DFT results

Calculations on GaIn$_3$P$_4$ [No. 156] with DFT (PBEsol) yield a computed E$_g$ (direct) of 0.465 eV. Measurements on In0.75Ga0.25P (P63mc) find a band gap of 1.6 eV (nanostructure, 10 K, photoluminescence assigned to band-to-band emission).
With TASK, we obtain for S$_3$SeZr$_2$ [No. 6] an effective mass of electrons of 0.66 m0.
Calculations on Hf$_3$Te$_2$ [No. 139] with rVV10 (remark: without LO-TO splitting) yield a top zone-centre optical mode of 163 cm⁻¹.
Calculations on YTaGa [P4/nmm] with DFT (PBEsol) yield a bulk modulus K of 95 GPa.